Calculated properties

Calculations on Sr2BiNbO6 (Pmm2) with TPSS yield a calculated Eg of 1.5 eV.
With PET-OMAD-S (machine-learned potential), we obtain for Ti2NbTa2C5 (R3m) (-1.5% uniaxial strain along [0001]) a mean atomic volume of 10 Å³ per atom.
Calculations on InGaO3 (R3c) (-3% biaxial strain in the (11-20) plane) with PW91 yield a calculated lowest direct bandgap of 1.514 eV. Experiment gives unstrained InGaO3 (β-Ga2O3 type, C2/m) a band gap of 3.3 eV (approximate).
Calculations on MnPt2Ni9 (Cmmm) with PET-OMat-S (machine-learned potential) yield a bulk elastic modulus of 189 GPa.
Calculations on a 2D sheet of Mo2S3Se (+0.75% uniaxial strain along the shortest lattice vector) with GFN1-xTB (tight binding) yield a directionally averaged hole effective mass (harmonic mean) of 1.282 m_e, an elastic strain energy of 0.421 meV atom⁻¹ and a 2D uniaxial stress σ (positive in tension) of 0.564 N/m.
With RPBE, we obtain for ScGaN2 (P-3m1) (remark: doubtful: it includes the strain energy of another functional's geometry) an enthalpy of formation of -1.0 eV/atom.
With GLLB-SC, we obtain for Pb2SnTiO6 (R3m) (ε_biax = +2% in the (0001) plane, all other strains zero) a calculated lowest direct bandgap of 3.976 eV.
With PET-OMat-S (machine-learned potential), we obtain for Sc2InAl3N6 (C2/m) an enthalpy of formation of -1.0 eV/atom.
With MACE-MPA-0 (machine-learned potential), we obtain for ZrGeSiO6 (P2) (remark: without LO-TO splitting) an ω_max(Γ) of 979 cm⁻¹.
Calculations on NiCo2AgAl2 (P-4m2) with DFT-LDA yield a net spin moment of 0.5 Bohr magnetons per atom.
With DFT (PBEsol), we obtain for ScPb2SbO6 (P4/mmm) a conduction-band effective mass of 0.29 m_e.
Calculations on MnGeS2 (C2/m) (on the lattice of MnSnS2) with TPSS yield a net spin moment of 0.0 Bohr magnetons per atom.
Calculations on Ag3Ga3Sn2 (Pmm2) (under an applied pressure of 2 GPa) with PBEsol+D3(BJ) yield a DOS near EF (about ±0.2 eV) of 0.390 states/eV per atom.
With HSE06 hybrid DFT, we obtain for a 2D sheet of AlI3 (in-plane εxx = εyy = +1%) (remark: doubtful: the step to a band edge, which was taken from another method's bands, may not hold here) an ionization energy of 7.0 eV.
With DFT (PBE), we obtain for Ga2Al3N2As3 (R3m) a D_calc of 4.307 g cm⁻³, a mean nearest-neighbor separation of 2.178 Å, a length of lattice vector a of 3.705 Å, a lattice constant c of 46.03 Å and an average of the 4 shortest interatomic distances from the N site of 2.131 Å.
With DFT (PBE), we obtain for ZrTi5N6 (C2/m) (+2.4% uniaxial strain along [010]) a DOS near EF (about ±0.4 eV) of 0.403 states/eV per atom.
Calculations on LiAu2P2 (I4/mmm) with DFT (PBE) yield a mean atomic volume of 19 Å³ per atom.
With HSE06 hybrid DFT, we obtain for a 2D sheet of ZrSn3S8 a calculated Eg of 1.6 eV.
With PET-OMat-S (machine-learned potential), we obtain for VNiSi4 (R-3m) a mean atomic volume of 14 Å³ per atom.
With r2SCAN+D3(BJ), we obtain for Ga8Se5S3 (Cm) (under biaxial strain of -2.4% in the (100) plane) a mean atomic volume of 23 Å³ per atom.
With rigid-ion Morse (force field), we obtain for BaFe2SnO6 (R32) a frequency of the lowest Γ-point optical mode (negative values denote imaginary frequencies) of -182.2 cm⁻¹.
Calculations on Zr3HfO8 (C2/c) with DFT (PBEsol) yield a D_calc of 7.282 g cm⁻³, a mean nearest-neighbor separation of 2.067 Å, a length of lattice vector a of 7.156 Å, a lattice parameter b of 20.66 Å, a lattice constant c of 5.060 Å and a β angle of the conventional unit cell of 135.0 deg.
With MACE-MPA-0 (machine-learned potential), we obtain for PbSiO3 (Pm-3m) (+4.5% shear strain between [001] and [110]) an elastic strain energy of 11.45 meV atom⁻¹ and a shear stress σs of 7.673 GPa.
With DFT (PBE), we obtain for Hf3MoN2 (Amm2) (with the lattice vectors of Hf3ZrN2) a DOS near EF (about ±0.2 eV) of 0.544 states/eV per atom.
Calculations on ZrPtSi2 (Pmn21) with SCAN yield a DOS near EF (about ±0.2 eV) of 0.249 states/eV per atom.
With HSE06@PBE, we obtain for rhombohedral KNbO3 (R3m) a calculated lowest direct bandgap of 4.985 eV.
With DFT (PBEsol), we obtain for CdHgS2 (P3m1) an enthalpy of formation of -0.4 eV/atom.
With DFT-LDA, we obtain for α-Ga2O3 (R-3c) (remark: doubtful: it includes the strain energy of another functional's geometry) an enthalpy of formation of -2.2 eV/atom. In experiments on Ga2O3 (C2/m), the formation enthalpy is -1089 kJ/mol, or -2.257 eV/atom (298.15 K).
With PET-OMat-S (machine-learned potential), we obtain for ZnCdTe2 (P-4m2) (ε_biax = +3.6% in the (001) plane, all other strains zero) (remark: without LO-TO splitting) an ω_max(Γ) of 146 cm⁻¹.
Calculations on In6AlN5As2 (R3m) with PET-OMat-S (machine-learned potential) yield a c44 of 25.31 GPa, a VRH Poisson's ratio of 0.360, a Vickers hardness HV from an empirical formula of 4.108 GPa, a polycrystalline P-wave velocity of 4.534 km s⁻¹, a speed of sound (shear waves, polycrystal) of 2.123 km s⁻¹ and a Debye temperature derived from elastic moduli of 269.6 K.
With PET-OMat-S (machine-learned potential), we obtain for CsCoCl3 (P63/mmc) a mean atomic volume of 28 Å³ per atom. When it is measured, the volume is 27.09 Å³/atom (diffraction).
Calculations on HfTiO4 (P-421m) with r2SCAN meta-GGA (remark: doubtful) yield a conduction-band effective mass of 3.57 m_e.